Simulation summary

CsInBr3 (Imm2) (-3% biaxial strain in the (001) plane) was studied in r²SCAN (remark: without LO-TO splitting), where its highest zone-center phonon frequency equals 234 cm-1.
MgPtPdSn (F-43m, no. 216) was studied in HSE (remark: without LO-TO splitting), where its highest zone-center phonon frequency equals 249 cm-1.
Within r²SCAN, CsCaP (P4/nmm, no. 129) (at 4 GPa) (remark: without LO-TO splitting) is found to have a highest zone-center phonon frequency of 285 cm-1.
ordered InP0.75Sb0.25 (Amm2, no. 38) (+0.75% biaxial strain in the (100) plane) was studied in PET-MAD-S 1.6 (machine-learned potential) (remark: without LO-TO splitting), where its highest zone-center phonon frequency equals 303 cm-1.
Within HSE, B31 nickel monosilicide (+2% uniaxial strain along [100], other dimensions held) (remark: without LO-TO splitting) is found to have a highest zone-center phonon frequency of 412 cm-1. Experimentally, NiSi (Pnma) has a highest zone-centre phonon of 398 cm⁻¹ (film, Raman scattering at room temperature).
Within r²SCAN, orthorhombic CsPbBr3 (Pnma) (-2.4% uniaxial strain along [100]) (remark: without LO-TO splitting) is found to have a highest zone-center phonon frequency of 148 cm-1.
ordered HgS0.5Se0.25Te0.25 (Cm, no. 8) was studied in GGA-PBEsol (remark: without LO-TO splitting), where its highest zone-center phonon frequency equals 197 cm-1.
Zr4RhCu (Cmmm, no. 65) (on the lattice of Ti4RhCu) was studied in MACE-MPA-0 (machine-learned potential) (remark: without LO-TO splitting), where its highest zone-center phonon frequency equals 286 cm-1.
TiRuCoGa (F-43m, no. 216) (at 4 GPa) was studied in GGA-PBEsol (remark: without LO-TO splitting), where its highest zone-center phonon frequency equals 267 cm-1.
Within r²SCAN, W3Ru (Immm) (remark: without LO-TO splitting) is found to have a highest zone-center phonon frequency of 213 cm-1.
Within r²SCAN, wolframite-type GaTaO4 (P2/c) (+2.4% biaxial strain in the (001) plane) (remark: without LO-TO splitting) is found to have a highest zone-center phonon frequency of 811 cm-1.
PbMg4Se5 (Imm2, no. 44) (on the lattice of PbCd4Se5) was studied in r²SCAN (remark: without LO-TO splitting), where its highest zone-center phonon frequency equals 282 cm-1.
Within r²SCAN, CuGaSn2O6 (R3) (remark: without LO-TO splitting) is found to have a highest zone-center phonon frequency of 645 cm-1.
Within GGA-PBEsol, BeHg3S2Te2 (R3m, no. 160) (remark: without LO-TO splitting) is found to have a highest zone-center phonon frequency of 577 cm-1.
Within GGA-PBEsol, GaAl2P3 (P6_3mc, no. 186) (remark: without LO-TO splitting) is found to have a highest zone-center phonon frequency of 473 cm-1.
Within HSE06+D3(BJ), ordered Zr0.5Ti0.5Se2 (P2/m, no. 10) (+3% biaxial strain in the (100) plane, other dimensions held) (remark: without LO-TO splitting) is found to have a highest zone-center phonon frequency of 290 cm-1.
ordered WSi0.75Ge1.25 (Imm2, no. 44) (at 15 GPa) was studied in r²SCAN (remark: without LO-TO splitting), where its highest zone-center phonon frequency equals 403 cm-1.
BiSeBr (P63mc) was studied in rev-vdW-DF2 (remark: without LO-TO splitting), where its highest zone-center phonon frequency equals 185 cm-1. In the lab, BiSeBr (Pnma) shows a highest zone-centre phonon of 180 cm⁻¹ (film, Raman).
ZnInGaSnN4 (Pm) was studied in r²SCAN (remark: without LO-TO splitting), where its highest zone-center phonon frequency equals 673 cm-1.
Within GGA-PBEsol, CuGaSn (F-43m, no. 216) (remark: without LO-TO splitting) is found to have a highest zone-center phonon frequency of 167 cm-1.
α-BFO (-1.5% uniaxial strain along [0001]) was studied in HSE (remark: without LO-TO splitting), where its highest zone-center phonon frequency equals 677 cm-1. In experiments on unstrained BiFeO3 (rhombohedral R3c), the highest zone-centre phonon is 525 cm⁻¹ (bulk sample, E mode, Raman spectroscopy).
SnB2TiS6 (R-3, no. 148) (+1% biaxial strain in the (0001) plane, other dimensions held) was studied in GGA-PBEsol (remark: without LO-TO splitting), where its highest zone-center phonon frequency equals 801 cm-1.
Within r²SCAN, PtCu2 (C2/m) (remark: without LO-TO splitting) is found to have a highest zone-center phonon frequency of 233 cm-1.
Within r²SCAN, MgAuZn2 (I4/mmm, no. 139) (on the lattice of MgPdZn2) (remark: without LO-TO splitting) is found to have a highest zone-center phonon frequency of 296 cm-1.
In3SbP2As2 (Amm2, no. 38) was studied in r²SCAN (remark: without LO-TO splitting), where its highest zone-center phonon frequency equals 292 cm-1.
PtB (Cmcm) was studied in HISS (remark: without LO-TO splitting), where its highest zone-center phonon frequency equals 727 cm-1.
ordered Hf0.5Zr0.5Ni2Al (P-6m2, no. 187) was studied in PET-OMat-S (machine-learned potential) (remark: without LO-TO splitting), where its highest zone-center phonon frequency equals 351 cm-1.
InAl2GaAsBi3 (Pm, no. 6) was studied in r²SCAN (remark: without LO-TO splitting), where its highest zone-center phonon frequency equals 308 cm-1.
Within r²SCAN, PbSe2 (I4/mcm) (+1.5% uniaxial strain along [100]) (remark: without LO-TO splitting) is found to have a highest zone-center phonon frequency of 270 cm-1.
Within GGA-PBEsol, Hf2MoNi (P4/mmm, no. 123) (on the lattice of Hf2MoPd) (remark: doubtful: differences from other cells or methods may come from unequal k-meshes, smearings or other settings; without LO-TO splitting) is found to have a highest zone-center phonon frequency of 186 cm-1.
Within SevenNet-l3i5 (machine-learned potential), ScAl4P5 (I-4, no. 82) (remark: without LO-TO splitting) is found to have a highest zone-center phonon frequency of 398 cm-1.
L12 CrPd3 (+2.25% shear strain between [110] and [001]) was studied in HSE (remark: not the ground state; without LO-TO splitting), where its highest zone-center phonon frequency equals 227 cm-1.